DFT results

Formula, Symmetry, Case, Theory, Remark, Result, measured
Hf2ZrTiN4, P2/m, +2% biaxial strain in the (001) plane, optB88-vdW, -, electronic DOS in a window of about ±0.2 eV centered on the Fermi energy 0.396 states/eV per atom, -
alpha-cristobalite SiO2, P41212, +1% uniaxial strain along [110], DFT-PBE, -, hole effective mass (harmonic mean over directions) 1.927 m₀, -
ZrNbO4, "P4/mmm, no. 123", -, MACE-MPA-0 (machine-learned potential), -, formation energy from the elements -2.93 eV per atom, -
B1 HfC, -, -, DFT-PBE, without LO-TO splitting, highest phonon wavenumber at q = 0 (without LO–TO splitting) 422 cm^-1, -
As2Te3, -, 2D sheet, PBE0@PBE, -, ionization energy 5.38 eV, -
Sc4InN5, "C2/m, no. 12", ε_biax = +2% in the (001) plane, DFT-PBEsol, -, average volume per atom 11.7 Å³/atom, -
Mo2S3Te, -, 2D sheet, DFT-PBE, doubtful, E_vac − E_CBM 3.63 eV, -
cubic BaZrO3, -, +2% biaxial (110) strain at constant perpendicular cell length, DFT-PBEsol, without LO-TO splitting, highest phonon wavenumber at q = 0 (without LO–TO splitting) 465 cm^-1, "unstrained BaZrO3 (cubic perovskite, Pm-3m): highest zone-centre phonon 520 cm⁻¹ (ceramic, IR spectroscopy)"
InGaP2, P3m1, -1.6% biaxial strain in the (0001) plane, GFN1-xTB (tight binding), without LO-TO splitting, highest phonon wavenumber at q = 0 (without LO–TO splitting) 350 cm^-1, "unstrained InGaP2 (alloy, F-43m): highest zone-centre phonon 372 cm⁻¹ (infrared transmission)"
Ba2ZrSnO6, Fm-3m, +3.6% shear strain between [001] and [110], rigid-ion Morse (force field), -, E_strained − E_unstrained 5.243 meV atom⁻¹; shearing stress 3.242 GPa, -
GeSi3O8, "Immm, no. 71", ε_biax = +0.75% in the (001) plane, DFT-PBEsol, -, "lowest zone-center optical phonon frequency (negative if imaginary) 206.4 cm^-1; average high-frequency dielectric constant 3.694; n_avg (long-wavelength limit, mean over directions) 1.922", -
HfZr2TiO8, "P2, no. 3", -, PBEsol+U, -, average volume per atom 13.5 Å³/atom, -
PtCo2NiSi8, "C2/m, no. 12", -, GFN1-xTB (tight binding), -, average volume per atom 14.9 Å³/atom, -
WSb2, "Pnnm, no. 58", -, TPSS, doubtful: it includes the strain energy of another functional's geometry, formation energy from the elements 0.40 eV per atom, -
Ca2Bi2Se5, "P-3m1, no. 164", keeping the Pb2Bi2Se5 lattice, DFT (LDA), -, average electron effective mass 0.19 m₀, -
Mn2CdZnO4, "P4/mmm, no. 123", keeping the Mg2CdZnO4 lattice, DFT-PBE, -, electronic DOS in a window of about ±0.2 eV centered on the Fermi energy 0.176 states/eV per atom; spin polarization around the Fermi energy 52.96 %; maximum local spin moment 4.434 Bohr magnetons, -
wurtzite AlN, P63mc, +1.2% biaxial strain in the (0001) plane, DFT-PBEsol, -, a-axis length 3.151 angstrom; cell parameter along the c axis 4.946 angstrom; theoretical density 3.200 g/cm^3; average distance from each atom to its closest neighbor 1.905 angstrom; min. Al–1NN distance 1.905 angstrom; longest Al bond length in the first coordination shell 1.907 angstrom, "unstrained AlN (hexagonal, P63mc): density 3.255 g/cm³ (298 K); unstrained AlN (wurtzite, P63mc): a = 3.111, c = 4.978 Å (298 K)"
TiWCP, "P-6m2, no. 187", -0.5% axial strain in the [0001] direction, DFT-PBE, -, a-axis length 3.194 angstrom; cell parameter along the c axis 11.37 angstrom; theoretical density 9.085 g/cm^3; average distance from each atom to its closest neighbor 2.250 angstrom; min. C–1NN distance 2.158 angstrom; longest C bond length in the first coordination shell 2.169 angstrom, -
TaNbCN, "Amm2, no. 38", Amm2 starting geometry, PET-OMAD-S (machine-learned potential), -, formation energy from the elements -0.93 eV per atom, -
TaWSe4, "P-6m2, no. 187", ε_biax = +1% in the (0001) plane, rev-vdW-DF2, -, a-axis length 3.410 angstrom; cell parameter along the c axis 12.92 angstrom; theoretical density 8.689 g/cm^3; average distance from each atom to its closest neighbor 2.582 angstrom; min. Ta–1NN distance 2.598 angstrom; longest Ta bond length in the first coordination shell 2.598 angstrom, "unstrained W0.50Ta0.50Se2 (alloy, CdCl2 type, R-3m): density 8.999 g/cm³ (powder, X-ray density)"
antiperovskite Lu3InN, "Pm-3m, no. 221", -, DFT-PBE, -, formation energy from the elements -0.96 eV per atom, -
TiAgGa2, Fm-3m, -, PET-OMat-S (machine-learned potential), -, lowest zone-center optical phonon frequency (negative if imaginary) 125.0 cm^-1, -
Si2N2O, "Cmc21, no. 36", -2.4% axial strain in the [100] direction, DFT-PBEsol, -, average electron effective mass 0.64 m₀, -
CaHfRu4Ge4, "C2/m, no. 12", -, DFT-PBE, -, average volume per atom 17.5 Å³/atom, -
Zr6MnTe2, "P-62m, no. 189", ε_biax = +1.5% in the (10-10) plane, DFT-PBE, -, average volume per atom 21.8 Å³/atom, -
GeSiN2O, Cc, -3% biaxial strain in the (001) plane, DFT (LDA), -, average electron effective mass 0.47 m₀, -
AuCu3-type LaSn3, -, -, rev-vdW-DF2, -, average electron speed at the Fermi level 6.189 10⁵ m/s; G_VRH 23.35 GPa; Hill-averaged Young's modulus 61.11 GPa; elastic tensor component C11 73.14 GPa; elastic tensor component C12 43.33 GPa; elastic tensor component C44 31.54 GPa, "Young's modulus 64 GPa (nanoindentation), C11 70.5 GPa (295 K, inelastic neutron scattering), C12 42 GPa (295 K, inelastic neutron scattering), C44 33.5 GPa (295 K, inelastic neutron scattering)"
scheelite-type NaO4I, -, ε_biax = -1.5% in the (001) plane, optB88-vdW, -, E_strained − E_unstrained 1.553 meV atom⁻¹; average in-plane stress (σ_xx + σ_yy)/2 (tensile > 0) -1.140 GPa, -
CaZnPI, "R3m, no. 160", -, PET-MAD-S 1.6 (machine-learned potential), -, G_VRH 12.01 GPa; Hill-averaged Young's modulus 31.44 GPa; elastic tensor component C11 100.7 GPa; elastic tensor component C12 22.07 GPa; elastic tensor component C13 5.18 GPa; elastic tensor component C33 29.41 GPa, -
SrAgSF, P4/nmm, -, SevenNet-0 (machine-learned potential), -, average volume per atom 19.4 Å³/atom, -
K4Mn3ZnF12, "Im-3m, no. 229", -, PBE+U, -, magnetic moment 0.25 μ_B/atom, -
Cd6HgSeTe6, "Cm, no. 8", -, Stillinger-Weber (force field), -, lowest zone-center optical phonon frequency (negative if imaginary) 43.17 cm^-1, -